formula, space group, case, functional, remark, EA [eV], observed
ordered Ge0.5Si0.5O2, Cmmm, "(010) face, 12.3 Å film", PBEsol+D3(BJ), -, 5.54, -
Al2O3 (alumina), Pnnm, "(010) face, 14.6 Å film", DFT-PBE, -, 4.20, Al2O3 (phase not stated): electron affinity = 1.35 eV
rock salt strontium oxide, Fm-3m, "(110) face, 9.1 Å film", DFT-HSE06, -, 1.31, SrO (Fm-3m): electron affinity = 1 eV
Cs3BrI2, P4/mmm, "(110) surface, 6.3 Å film", DFT-PBEsol, -, 1.44, -
HfPtS4, P2/m, "two-dimensional crystal, 3 layers", HSE06@PBE, -, 4.95, -
ordered Sn0.5Ge0.5Te, Cm, "(010) face, 8.6 Å film", DFT-PBE, -, 3.99, -
BiSbS2I2, Pmc21, "two-dimensional crystal, 2 layers", HSE06@PBE, -, 4.38, -
BaSeO3, P21/m, "(010) surface, 8.5 Å film", HSE06@PBE, -, 1.94, -
Sb2STe2, R3m, "two-dimensional crystal, 3 layers", r2SCAN+rVV10, doubtful, 3.88, -
zinc-blende CdS, F-43m, "(110) surface, 16.8 Å film", DFT (LDA), -, 4.55, "CdS (P63mc): electron affinity = 4.8 eV (single crystal, photoemission)"
ordered TiPtGe0.5Si0.5, R3m, "(11-20) face, 8.3 Å film", PW91, -, 4.15, -
2H-tungsten ditelluride, -, "two-dimensional crystal, 2 layers", DFT-PBE, -, 3.52, -